Formula & Space group & Case & lab value & Functional & Result \\
\hline
AlInPAs & R3m & Hg atom occupying an In lattice site, 1 in 7 & - & DFT-PBEsol & unit-cell parameter a 4.076 Å; lattice constant c 20.04 Å; average nearest-neighbor distance at the 4-coordinate dopant site 2.545 Å; relative change in mean atomic volume -0.154 % \\
Zn₂SSe & R3m & - & - & DFT-PBEsol & unit-cell parameter a 3.887 Å; lattice constant c 19.07 Å; ρ 4.828 g/cm^3; average nearest-neighbor distance 2.350 Å; shortest interatomic distance d_min 2.317 Å \\
NbMoS4 & P-3m1 & - & - & r²SCAN+D3(BJ) & unit-cell parameter a 3.250 Å; lattice constant c 24.43 Å \\
SnSi₄C₅ & R3m & Sb atom occupying a Si lattice site (site 4 of 4), 1 in 28 & - & DFT-PBE & unit-cell parameter a 3.207 Å; lattice constant c 39.62 Å; average nearest-neighbor distance at the 4-coordinate dopant site 2.126 Å; relative change in mean atomic volume 1.298 % \\
CrMnTe2 & P4/mmm & - & - & DFT-PBE & unit-cell parameter a 4.046 Å; lattice constant c 5.727 Å; ρ 6.414 g/cm^3; average nearest-neighbor distance 2.861 Å; shortest interatomic distance d_min 2.861 Å \\
Pb₃S₂Se & P2/m & Bi atom occupying a Se lattice site, 1 in 4 & - & DFT-PBEsol & unit-cell parameter a 7.342 Å; cell parameter along the b axis 4.219 Å; lattice constant c 10.41 Å; average nearest-neighbor distance at the 6-coordinate dopant site 3.080 Å; relative change in mean atomic volume 1.027 % \\
InAg₃ & Cmmm & Zn atom occupying an Ag lattice site (site 2 of 2), under +0.5% of biaxial strain in the (110) plane, 1 in 24 & - & DFT-PBEsol & unit-cell parameter a 5.814 Å; cell parameter along the b axis 5.881 Å; lattice constant c 4.159 Å; average nearest-neighbor distance at the 12-coordinate dopant site 2.909 Å; relative change in mean atomic volume -0.157 % \\
Li4AgCuBi2 & R3m & Sn substituting for Bi (next to 3 Ag, 1 Cu and 10 Li), 12.5% Sn & - & DFT-PBEsol & unit-cell parameter a 4.630 Å; lattice constant c 22.67 Å; average nearest-neighbor distance at the 14-coordinate dopant site 2.962 Å; relative change in mean atomic volume -1.589 % \\
HfSiC2 & Cm & Al substituting for Si (site 1 of 4), 1 in 12 & - & DFT-PBEsol & unit-cell parameter a 5.735 Å; cell parameter along the b axis 3.311 Å; lattice constant c 22.14 Å; average nearest-neighbor distance at the 4-coordinate dopant site 2.069 Å; relative change in mean atomic volume 0.422 % \\
Pb₂TeO₅ & C2/c & - & - & DFT-PBEsol & unit-cell parameter a 13.01 Å; cell parameter along the b axis 5.757 Å; lattice constant c 7.557 Å \\
KInS2 & I-42d & - & - & DFT-PBEsol & unit-cell parameter a 7.160 Å; lattice constant c 8.772 Å; ρ 3.220 g/cm^3; average nearest-neighbor distance 2.623 Å; shortest interatomic distance d_min 2.461 Å \\
SnSSe & P3̄m1 & Ta atom occupying a Sn lattice site, 12.5% Ta & - & PBE+D3(BJ) & unit-cell parameter a 3.752 Å; lattice constant c 11.76 Å; average nearest-neighbor distance at the 6-coordinate dopant site 2.550 Å; relative change in mean atomic volume -0.105 % \\
Cd₂As₃I & C2/c & - & a = 8.436, b = 9.594, c = 7.952 Å (diffraction structure refinement, on the paper's own axes) & DFT-PBEsol & unit-cell parameter a 8.408 Å; cell parameter along the b axis 9.568 Å; lattice constant c 7.957 Å; ρ 6.091 g/cm^3; average nearest-neighbor distance 2.588 Å; interaxial angle β in the conventional cell 100.9 degrees \\
Cu2ZnSnS4 & I-4 & Cd substituting for Zn, 1 in 4 & - & DFT-PBEsol & unit-cell parameter a 5.408 Å; lattice constant c 10.84 Å; average nearest-neighbor distance at the 4-coordinate dopant site 2.493 Å; relative change in mean atomic volume 1.605 % \\
In₂Si₂O₇ (indium disilicate) & C2/m & N atom occupying an O lattice site (site 2 of 3), 7.14% N & - & DFT (LDA) & unit-cell parameter a 6.584 Å; cell parameter along the b axis 8.567 Å; lattice constant c 4.717 Å; average nearest-neighbor distance at the 2-coordinate dopant site 1.662 Å; relative change in mean atomic volume 0.921 % \\
GeSi4C5 & I-4m2 & Al substituting for Ge, 1 in 5 & - & DFT-PBE & unit-cell parameter a 3.133 Å; lattice constant c 22.22 Å; average nearest-neighbor distance at the 4-coordinate dopant site 1.995 Å; relative change in mean atomic volume 0.043 % \\
D8₈ Mn₅Si₃ & - & Co atom occupying a Mn lattice site (8-fold site), 10% Co & - & DFT-PBE & unit-cell parameter a 6.878 Å; lattice constant c 4.711 Å; average nearest-neighbor distance at the 8-coordinate dopant site 2.393 Å; relative change in mean atomic volume -1.816 % \\
ilmenite-type NiMnO₃ & - & - & a = 4.905 Å (ilmenite, 298 K) & DFT (r2SCAN) & unit-cell parameter a 4.880 Å; lattice constant c 13.52 Å \\
Ag (silver) & Fm3̄m & Cd on a lattice site, 1 in 27 & - & DFT (r2SCAN) & unit-cell parameter a 4.113 Å; average nearest-neighbor distance at the 12-coordinate dopant site 2.917 Å; relative change in mean atomic volume 0.488 % \\
RbBF₄ (rubidium tetrafluoroborate) & Cmcm & Zn atom occupying a B lattice site, 1 in 6 & - & DFT-PBEsol & unit-cell parameter a 7.699 Å; cell parameter along the b axis 7.189 Å; lattice constant c 7.871 Å; average nearest-neighbor distance at the 4-coordinate dopant site 1.811 Å; relative change in mean atomic volume -0.241 % \\
Nb₂CN & P4/mmm & - & - & DFT (r2SCAN) & unit-cell parameter a 3.144 Å; lattice constant c 4.446 Å; ρ 8.005 g/cm^3; average nearest-neighbor distance 2.223 Å; Nb–neighbour distance averaged over the 6 closest atoms 2.223 Å \\
ZrSn3S4Se4 & P3m1 & Bi substituting for S (site 1 of 4), 1 in 12 & - & PBE+D3(BJ) & unit-cell parameter a 3.735 Å; lattice constant c 24.00 Å; average nearest-neighbor distance at the 3-coordinate dopant site 3.020 Å; relative change in mean atomic volume 1.714 % \\
TaAs (tantalum arsenide) & I4₁md & Sn atom occupying an As lattice site, 1 in 18 & - & DFT-PBE & unit-cell parameter a 3.485 Å; lattice constant c 11.75 Å; average nearest-neighbor distance at the 6-coordinate dopant site 2.739 Å; relative change in mean atomic volume 1.089 % \\
TaK₂SbO₆ & Fm3̄m & - & - & DFT-PBEsol & unit-cell parameter a 7.951 Å \\